Calculated properties

- rhombohedral WS2, nanosheet, 1 layer thick: r²SCAN conduction band minimum below the vacuum level 3.84 eV
- Zr2NbN3 (space group P-3m1): PBEsol mean density of states in a window of roughly ±0.4 eV centred on E_F 0.356 states/eV per atom
- NaBiTi2O6 (space group C2/m), F substituting for O (3-fold site), 1 in 18: revPBE (remark: doubtful: it includes the strain energy of another functional's geometry) substitution energy E_sub 0.26 eV
- Sc5AlN6 (space group P2/m, monoclinic), Se_N center (site 3 of 4), on 1 of 12 sublattice sites: r²SCAN substitution energy E_sub 3.66 eV
- ZrTi3O8 (space group Immm): LDA+U volume per atom 10.8 Å^3/atom
- Al2SbP (space group R3m, rhombohedral), (11-20) surface plane, 4.1 Å thick layer: PBE (remark: doubtful: it includes the strain energy of another functional's geometry) specific surface energy 0.50 J m⁻²
- berndtite (SnS2) (space group P-3m1, trigonal): revPBE+D3(BJ) m_e* 0.33 m0
- EuO (space group Fm-3m, cubic): MACE-MPA-0 (machine-learned potential) bulk modulus 98 GPa; vs observed: bulk modulus = 110 GPa
- ZrAsPS6 (space group Pm, monoclinic): PBEsol (remark: doubtful) hole conductivity effective mass (directional harmonic mean) 0.882 m0
- Hf2ZrSTe3Se2 (space group Cm, monoclinic): r2SCAN+D3(BJ) mean density of states in a window of roughly ±0.4 eV centred on E_F 0.159 states/eV per atom, mixing enthalpy with respect to Cm Hf2ZrSSe5 and Cm Hf2ZrSTe5 6.229 meV per atom
- FeB, (001) surface slab, ~8 Å thick, outermost Fe replaced by Ni: PBE magnetic moment 0.68 μB per atom
- Si2GeC (space group P-4m2): PBE volume per atom 15.6 Å^3/atom
- baddeleyite (ZrO2): LDA computed direct band gap 3.501 eV; vs observed: smallest direct gap = 5.3 eV (monoclinic, electron energy loss spectroscopy)
- InGaTe2 (space group R-3m, rhombohedral), Mg_In center, on 1 of 7 sublattice sites: optB88-vdW mean density of states in a window of roughly ±0.4 eV centred on E_F 0.388 states/eV per atom
- 3R-MoSSe, nanosheet, 2 layers thick: LDA hole conductivity effective mass (directional harmonic mean) 1.019 m0
- PtAu (space group R-3m, rhombohedral), (10-10) surface plane, 5.7 Å thick layer: PBEsol mean density of states in a window of roughly ±0.2 eV centred on E_F 1.051 states/eV per atom
- Sc2VN3 (space group P-3m1), (10-10) surface, 13.3 Å film: PET-MAD-S 1.6 (machine-learned potential) specific surface energy 2.68 J m⁻²
- Mo2Se3Te (space group Pmc21): HSE06@PBE computed energy gap 1.07 eV; vs observed: Mo2Se3Te (alloy, P63/mmc): optical gap = 1.42 eV (1 layer, photoluminescence peak)
- cubic ZnS, (110) surface plane, 11.6 Å thick layer: LDA conduction band minimum below the vacuum level 4.03 eV; vs observed: electron affinity = 3.8 eV ((110) face, photoemission ionisation energy minus band gap)
- rock-salt TiN (space group Fm-3m), Sn substituting for Ti, 1 in 16: PBEsol mean density of states in a window of roughly ±0.4 eV centred on E_F 0.385 states/eV per atom
- SnGeSi2O8 (space group Pm, monoclinic): SevenNet-l3i5+D3(BJ) (machine-learned potential) volume per atom 9.3 Å^3/atom
- w-BN: GLLB-SC computed energy gap 7.65 eV; vs observed: BN (adamantine): band gap = 6.5 eV (300 K)
- In2SeS (space group P3m1, trigonal), nanosheet, 2 layers thick: optB88-vdW cleavage energy 0.31 J m⁻²
- CaZnBiF (space group P4/nmm), (100) surface, 6.3 Å film: LDA (remark: doubtful) workfunction 3.01 eV